We ran DFT-LDA on InAu3Se2 (indium gold selenide) [Pmmm] and found that its calculated energy band gap is 0.0 eV.

When V2TaMoS8 (vanadium tantalum molybdenum sulfide) [P-6m2] (+2.25% biaxial strain in the (0001) plane) is calculated with revTPSS, the calculated energy band gap is 0.0 eV.

We ran DFT (PBEsol) on ordered Ge0.5Sn0.5O2 [Cmmm] and found that its calculated energy band gap is 0.9 eV.

When GeSiN2O [P2_1] is calculated with HSE06@PBE, the calculated energy band gap is 5.4 eV.

We ran WC on ordered Zr0.5Hf0.5O2 [P-4m2] and found that its calculated energy band gap is 4.1 eV.

We ran SCAN on InGa3O6 [Cm] (+2.25% uniaxial strain along [010]) and found that its calculated energy band gap is 2.1 eV. In the lab, (In0.25Ga0.75)2O3 (alloy) shows a band gap of 4.55 eV (PLD film).

When wurtzite MgTe [P63mc] (at 4 GPa) is calculated with PBE+D3(BJ)+SOC, the calculated energy band gap is 2.9 eV. Measurements on MgTe (β, wurtzite, P63mc) at ambient pressure find a band gap of 3.49 eV (direct).

When RhRu4 [R-3m] (on the lattice of RhCo4) is calculated with DFT (PBEsol), the calculated energy band gap is 0.0 eV.

We ran HSE06@PBE on YGaAl2O6 (yttrium gallium aluminum oxide) [R32] (R3 order with 25% unlike pairs) and found that its calculated energy band gap is 4.4 eV.

We ran r2SCAN meta-GGA on Hf2ZrC3 (hafnium zirconium carbide) [I4/mmm] (on the lattice of Hf2TiC3) and found that its calculated energy band gap is 0.0 eV.

When KCl (potassium chloride) is calculated with GW (G₀W₀@PBE), the calculated energy band gap is 8.2 eV. In the lab, it shows a band gap of 8.5 eV (NaCl type).

We ran PBE0@PBE on GaN (gallium nitride) (-1% biaxial strain in the (0001) plane) and found that its calculated energy band gap is 3.9 eV. Experiment gives unstrained GaN (wurtzite, P63mc) a band gap of 3.4 eV (optical).

When ordered SnPtS3.5Se0.5 [P3m1] (-0.75% biaxial strain in the (0001) plane) is calculated with HSE06@PBE (remark: doubtful: the step to a band edge, which was taken from another method's bands, may not hold here), the calculated energy band gap is 1.2 eV.

When Ga5P2As3 [Imm2] is calculated with r2SCAN meta-GGA, the calculated energy band gap is 1.4 eV. When GaAs0.6P0.4 (alloy, F-43m) is measured, the band gap is 1.91 eV (300 K).

We ran HSEsol on SiWO5 [I4mm] (at 3 GPa) and found that its calculated energy band gap is 3.0 eV.

We ran revPBE+D3 on BaZnO2 (barium zinc oxide) [P3_121] and found that its calculated energy band gap is 2.5 eV.